Within r2SCAN meta-GGA, ScSe5 (P21/c) is found to have a magnetic moment per atom of 0.00 μB/atom.
Ag$_{2}$Se$_{2}$SnTe (Cc) was studied in r2SCAN+rVV10, where its formation enthalpy equals -0.21 eV per atom.
Hf$_{3}$O$_{8}$Sr$_{2}$ (C2/m) was studied in G0W0 from r2SCAN, before the exciton, where its one-shot GW bandgap before subtracting the exciton binding energy equals 6.74 eV.
Within r2SCAN meta-GGA, MoO$_{9}$Te$_{2}$Th (C2/c) is found to have a formation enthalpy of -2.13 eV per atom.
AuNb (P4/nmm) was studied in r2SCAN meta-GGA, where its density equals 13.54 g/cm^3, its decomposition energy ΔE$_{d}$ (compound minus competing phases) equals 63 meV atom⁻¹, its cohesive energy equals 5.05 eV per atom and its D(E$_{F}$) equals 0.75 per eV per atom.
In the lab, MgMoO4 (C2/m) shows an optical gap of 4.97 eV (the energy at which the edge's Urbach tails converge, from 100 to 500 K, by optical absorption, on a single crystal). Within evGW0 from r2SCAN, beta-magnesium molybdate is found to have an evGW0 direct band gap of 6.95 eV.
ordered PbSe$_{0.25}$S$_{0.75}$ (R-3m) was studied in GW (G0W0 from HSE06), where its calculated E$_{g}$ equals 1.10 eV.
Within r2SCAN0, β-dicalcium silicate is found to have a magnetic moment per atom of 0.00 μB/atom.
the (211) A15 AuTi$_{3}$ surface was studied in r2SCAN meta-GGA, where its surface formation energy equals 2.15 J/m².
AgAlCs$_{2}$F$_{6}$ (Fm-3m) was studied in G0W0 from r2SCAN (with r2SCAN's spin-orbit coupling added), where its calculated smallest direct gap from G0W0 with spin-orbit coupling equals 7.48 eV and its calculated E$_{g}$,dir − E$_{g}$ (G0W0+SOC) equals 0.00 eV.
Within PBEsol+DMFT at 600 K with a fixed double counting, paramagnetic, Ca$_{3}$P$_{4}$Pd$_{4}$ (Pmmm) is found to have an E$_{g}$ (DMFT, paramagnetic) of 0.0 eV, a DMFT quasiparticle mass enhancement m*/m$_{b}$ of 1.02, a Sommerfeld coefficient γ per formula unit from DMFT of 6.7 mJ/(mol K²), an instantaneous local moment from dynamical mean-field theory of 0.711 μ_B and a long-time local moment from DMFT of 0.03 μ_B.
Within ensemble Monte Carlo (on r2SCAN's valleys corrected by HSE06), Ag$_{3}$K$_{2}$RbSb$_{2}$ (R-3m) (bands: hse06, direction: fastest, kelvin: 300, field: 100, length: 50) is found to have an electron mobility parallel to the electric field (Monte Carlo) of 280 cm2/V·s.